DFT results

crystal; symmetry; case; theory; result; expt.
Ta₂IrAl₃; P6₃/mmc, no. 194; external pressure of 16 GPa; TPSS; calculated energy band gap 0.00 eV; -
D022 VPt₃; -; -1.2% (001) biaxial strain; GGA-PBEsol; magnetic moment per atom 0.13 μB/atom; unstrained VPt3 (I4/mmm): saturation moment per atom = 0.025 μB (4.2 K, high-field magnetization to 150 kOe)
gamma-MoNi₃; -; +2.4% equibiaxial strain in (010), other strain components zero; HSE; "near-Fermi-level density of states (DOS, window half-width ≈ 0.2 eV) 0.450 states/eV per atom; elastic strain energy 22.57 meV/atom; mean biaxial stress (tension positive) 12.34 GPa"; -
CuInNiSn₂; P3m1, no. 156; keeping the CuAuNiSn₂ lattice; SG4; near-Fermi-level density of states (DOS, window half-width ≈ 0.2 eV) 0.373 states/eV per atom; -